According to SCAN+rVV10, TlRbCs₂Cl₄ [I4/mmm] has a cell volume per atom of 38 A^3/atom.

At the MS0 level, TiRu4Al3 [P4/mmm] shows a cell volume per atom of 14 A^3/atom.

At the DFT (PBEsol) level, VNi6In [P4/mmm] shows a cell volume per atom of 12 A^3/atom.

According to DFT (PBEsol), BiSrBS₄ [C2/m] has a cell volume per atom of 22 A^3/atom.

At the HISS level, Mn3WB8 [Fmmm] shows a cell volume per atom of 9 A^3/atom.

At the WC level, Rh2Sn3Pb [Fmm2] (at 12 GPa) shows a cell volume per atom of 19 A^3/atom.

At the SevenNet-0 (machine-learned potential) level, PtLuP [Amm2] shows a cell volume per atom of 18 A^3/atom.

According to HSE06 hybrid DFT, TaNa₃S₂Se₂ [Fmm2] has a cell volume per atom of 25 A^3/atom.

According to GFN1-xTB (tight binding), SnSiGe₂ [Pm] (+2% uniaxial strain along [010]) has a cell volume per atom of 26 A^3/atom.

At the PET-MAD-S 1.6 (machine-learned potential) level, CdLa₃ [Pm-3m] shows a cell volume per atom of 32 A^3/atom.

According to DFT (PBEsol), hcp Ag [P6₃/mmc] has a cell volume per atom of 17 A^3/atom. In the lab, Ag (P63/mmc) shows a volume of 17.81 Å³/atom (diffraction).

According to r2SCAN meta-GGA, IrRuSc₂ [Fm-3m] has a cell volume per atom of 16 A^3/atom.

According to DFT (PBEsol), Co₄V₄SiGe₃ [P-43m] (at 8 GPa) has a cell volume per atom of 13 A^3/atom.

According to r2SCAN meta-GGA, In₅AsP₂SO₂ [Pmm2] has a cell volume per atom of 25 A^3/atom.

At the LAK level, gamma-Si3N4 [Fd-3m] shows a cell volume per atom of 8 A^3/atom. As measured, Si3N4 (P63/m) has a volume of 10.42 Å³/atom (diffraction).

According to HSE06 hybrid DFT, Pb₃BaO₄ [I4mm] has a cell volume per atom of 23 A^3/atom.

At the HSE06 hybrid DFT level, Sn₃SiGe [R3m] shows a cell volume per atom of 29 A^3/atom.

According to M06-SX, Zn₂CdS₂Se [R3m] has a cell volume per atom of 22 A^3/atom.

At the r2SCAN meta-GGA level, Zr₂Sc [I4/mmm] shows a cell volume per atom of 24 A^3/atom.

According to r2SCAN-L, Ba2Ca2P2O [I4/mmm] has a cell volume per atom of 25 A^3/atom.

At the DFT-LDA level, ScGeSbTe4 [R3m] shows a cell volume per atom of 28 A^3/atom.

At the PET-OMat-S (machine-learned potential) level, HfPbO₃ [P2₁/m] shows a cell volume per atom of 15 A^3/atom. In experiments on HfPbO3 (Pbam), the volume is 14.12 Å³/atom (diffraction).

According to DFT-LDA, ZnBeTe₂ [R3m] has a cell volume per atom of 24 A^3/atom.

According to HSE06 hybrid DFT, CuSrSeF [P4/nmm] (+2% uniaxial strain along [110]) has a cell volume per atom of 19 A^3/atom. In the lab, unstrained CuSrSeF (P4/nmm) shows a volume of 18.25 Å³/atom (diffraction).